First-principles data

We ran PBE+D3(BJ) on LiAsO3 (space group R3m) (remark: doubtful) and found that its average ε∞ is 3.236 and its isotropically averaged refractive index n(λ → ∞) is 1.799.
When rhombohedral SnSi6C7 (space group R3m, no. 160) (+3% biaxial (0001) strain at constant perpendicular cell length) is calculated with LAK, the calculated minimum direct band gap is 3.276 eV.
We ran PBEsol on monoclinic InSbS3 (space group C2/m, no. 12) and found that its calculated minimum direct band gap is 1.167 eV.
When molybdomenite (PbSeO3) (uniaxially strained by -0.5% along [100]) is calculated with rev-vdW-DF2, the electron effective mass is 0.50 mₑ.
We ran PBE on PtCoOSe (space group R3m) (+3% uniaxial strain along [11-20], other dimensions held) and found that its ⟨vF⟩ is 3.055 10⁵ m/s, its total energy per atom referenced to zero strain is 6.035 meV per atom and its uniaxial stress σ (positive in tension) is 4.590 GPa.
We ran r2SCAN on rhombohedral Li3Ni3TeO8 (space group R-3m, no. 166) (-2.4% isotropic strain within the (0001) plane) and found that its net spin moment is 0.33 μB per atom.
We ran r2SCAN on spinel CoNi2S4 (space group Fd-3m, no. 227) (-2.4% isotropic strain within the (001) plane) and found that its average DOS within approximately ±0.4 eV of the Fermi level is 0.468 states/eV per atom, its total energy per atom referenced to zero strain is 14.61 meV per atom and its average in-plane stress (tensile positive) is -6.918 GPa.
When monoclinic IrPd3GeSi3 (space group Pm, no. 6) is calculated with SevenNet-0 (machine-learned potential), the polycrystalline shear modulus in the Voigt-Reuss-Hill approximation is 24.04 GPa, the Young's modulus (Voigt–Reuss–Hill average) is 67.41 GPa, the Poisson's ratio from the Hill-averaged bulk and shear moduli is 0.402, the longitudinal sound velocity vl (polycrystalline) is 4.016 km s⁻¹, the transverse sound velocity vt of the polycrystalline aggregate is 1.624 km s⁻¹ and the θD from the mean sound velocity is 220.9 K.
We ran PBEsol on cubic MgGe2TeO6 (space group Fm-3m, no. 225) and found that its calculated minimum direct band gap is 2.063 eV.
We ran SevenNet-l3i5 (machine-learned potential) on orthorhombic titanium molybdenum nitride (TiMoN2) (space group Pmm2, no. 25) and found that its heat of formation is -1.01 eV atom⁻¹.
We ran PBEsol on rhombohedral copper niobium oxide (CuNbO3) (space group R-3c, no. 167) (under 6 GPa pressure) and found that its atomic volume is 10.6 Å³/atom. As measured, CuNbO3 (C2/m) at ambient pressure has a volume of 13.54 Å³/atom (diffraction).
We ran MS2 on KYHf2O6 (space group P4/mmm) (remark: doubtful: it includes the strain energy of another functional's geometry) and found that its heat of formation is -3.36 eV atom⁻¹.
When monoclinic Ti-W compound TiW4 (space group C2/m, no. 12) (-2.25% strain along the [010] axis, no transverse cell relaxation) is calculated with PBE, the average nearest-neighbor distance is 2.695 angstrom, the d_min(Ti–first shell) is 2.716 angstrom and the maximum distance from Ti to its first-shell neighbors is 2.775 angstrom.
We ran PBEsol on rhombohedral hafnium aluminum carbide (Hf5Al2C3) (space group R-3m, no. 166) (-3.6% biaxial (0001) strain at constant perpendicular cell length) (remark: doubtful) and found that its average DOS within approximately ±0.2 eV of the Fermi level is 0.274 states/eV per atom.
We ran LDA on monoclinic ordered Hg0.5Zn0.5S (space group Cm, no. 8) (uniaxially strained by -1.5% along [010]) and found that its atomic volume is 21.6 Å³/atom.
When monoclinic Pd-Pt-Ni compound Pd3PtNi8 (space group C2/m, no. 12) is calculated with EAM (force field), the atomic volume is 12.2 Å³/atom.
When a sheet of Bi6SSe2Te6 is calculated with PBEsol (remark: doubtful), the E_vac − E_VBM is 5.42 eV.
When a sheet of Sb3InSe2Te4 is calculated with HSE06@PBE, the calculated minimum direct band gap is 1.340 eV.
When tetragonal strontium aluminum tantalum oxide (Sr2AlTaO6) (space group P4/mmm, no. 123) (-2% isotropic strain within the (001) plane) is calculated with PBEsol, the atomic volume is 11.7 Å³/atom.
We ran LDA on K2SnCl6 (space group Fm-3m) and found that its electron effective mass is 0.36 mₑ.
We ran PBE on monoclinic ordered Ga0.5Al0.5N (space group Cm, no. 8) (+2% isotropic strain within the (001) plane) and found that its lattice constant a is 11.88 angstrom, its lattice constant b is 3.237 angstrom, its lattice constant c is 7.429 angstrom, its ρ is 4.510 g/cm³, its average nearest-neighbor distance is 1.937 angstrom and its d_min(Ga–first shell) is 1.961 angstrom.
When monoclinic Li-Ba-Cd-Sn compound Li2Ba2Cd3Sn3 (space group Cm, no. 8) is calculated with PET-OMAD-S (machine-learned potential), the polycrystalline shear modulus in the Voigt-Reuss-Hill approximation is 17.73 GPa and the Young's modulus (Voigt–Reuss–Hill average) is 45.26 GPa.
When trigonal hafnium molybdenum rhenium sulfide (HfMo2ReS8) (space group P3m1, no. 156) (uniaxially strained by -3% along [0001]) is calculated with PBE+D3(BJ), the lattice constant a is 3.261 angstrom, the lattice constant c is 23.07 angstrom, the ρ is 6.355 g/cm³, the average nearest-neighbor distance is 2.430 angstrom, the d_min(S–first shell) is 2.385 angstrom and the maximum distance from S to its first-shell neighbors is 2.501 angstrom.
We ran PET-MAD-S 1.6 (machine-learned potential) on Na4BaS2Br2 (space group P4/mmm) (remark: doubtful: the cell is unstable against strain in DFT) and found that its B0 is 21 GPa.